Compound  Symmetry  Case  experiment  Theory  Remark  Result
rhombohedral Al2ScYN4  R-3m  -  -  DFT-PBE  -  theoretical band gap 0.6 eV
cubic scandium(III) nitride  -  +1% uniaxial strain along [001]  -  PET-OMAD-S (machine-learned potential)  -  energy relative to the unstrained cell 1.252 meV/atom; uniaxial stress, positive in tension 3.535 GPa
PtS  P42/mmc  -3% biaxial strain in the (001) plane  unstrained PtS (P42/mmc): volume 18.36 Å³/atom (diffraction)  AM05  -  volume 18 Å³/atom
defect chalcopyrite CdGa2S4  I-4  -  highest zone-centre phonon 367 cm⁻¹ (infrared reflectivity)  PET-OMAD-S (machine-learned potential)  without LO-TO splitting  top optical phonon 354 cm-1
rock-salt rubidium fluoride  Fm-3m  at 1 GPa  RbF (rock salt, Fm-3m) at ambient pressure: Poisson's ratio 0.299 (295 K, Hill average of single-crystal constants, ultrasonic pulse), longitudinal speed of sound 3.42 km/s (polycrystal), transverse speed of sound 1.828 km/s (295 K, Hill average of single-crystal constants, ultrasonic pulse); RbF (rocksalt, Fm-3m) at ambient pressure: Debye temperature 222 K (from elastic constants, zero-temperature value from experimental elastic constants)  DFT-PBEsol  -  Poisson's ratio (Hill average) 0.306; longitudinal speed of sound in a polycrystal 3.665 km/s; transverse speed of sound in a polycrystal 1.938 km/s; elastic Debye temperature 232.6 K
antifluorite Na2S  Fm-3m  -  volume 23.39 Å³/atom (diffraction)  DFT-PBEsol  -  volume 23 Å³/atom
AgAuI2  I4/mcm  on the lattice of AgTlI2  -  DFT-r2SCAN  -  density of states within about 0.2 eV of the Fermi level 0.775 states/eV per atom
B2 rubidium chloride  -  -  RbCl (Fm-3m): transverse speed of sound 1.65 km/s (298 K); RbCl (NaCl structure, Fm-3m): Poisson's ratio 0.298 (polycrystal, 298 K, Voigt-Reuss-Hill average of single-crystal constants, from single-crystal elastic constants), longitudinal speed of sound 3.093 km/s (polycrystal, derived from elastic constants and density, VRH average), Debye temperature 161 K (298 K, from Debye-Waller factors, X-ray/neutron diffraction or Mossbauer)  DFT-PBEsol  -  Poisson's ratio (Hill average) 0.259; longitudinal speed of sound in a polycrystal 3.248 km/s; transverse speed of sound in a polycrystal 1.853 km/s; elastic Debye temperature 198.7 K
tetragonal TaZrSi2  P4/mmm  -  -  DFT-PBEsol  -  volume 18 Å³/atom
stishovite (SiO2)  P42/mnm  at 8 GPa  SiO2 (P42/mnm) at ambient pressure: optical gap 8.75 eV (single crystal, 290 K, optical absorption threshold)  GW (G0W0 from PBEsol)  -  theoretical band gap 8.7 eV
zinc-blende carborundum  -  -3.6% biaxial strain in the (001) plane, other dimensions held  -  GFN1-xTB (tight binding)  -  energy relative to the unstrained cell 46.34 meV/atom; mean in-plane stress, positive in tension -19.71 GPa
cubic copper  Fm-3m  -2.25% biaxial strain in the (001) plane, other dimensions held  -  DFT-PBEsol  doubtful  energy relative to the unstrained cell 13.86 meV/atom
Sn3STe2  P-3m1  -  -  revTPSS  -  energy of formation -0.4 eV/atom
tetragonal CuIrWTi  P4mm  -  -  DFT-PBEsol  -  resistivity times mean free path, ρλ (in the basal plane) 11.13 10⁻¹⁶ Ω m²; resistivity times mean free path, ρλ (along c) 17.71 10⁻¹⁶ Ω m²
cubic Ag7Li  Fm-3m  -  -  DFT-PBE  -  volume 17 Å³/atom
AuCu3-type In3Y  Pm-3m  at 6 GPa  -  DFT (LDA)  -  density of states within about 0.2 eV of the Fermi level 0.428 states/eV per atom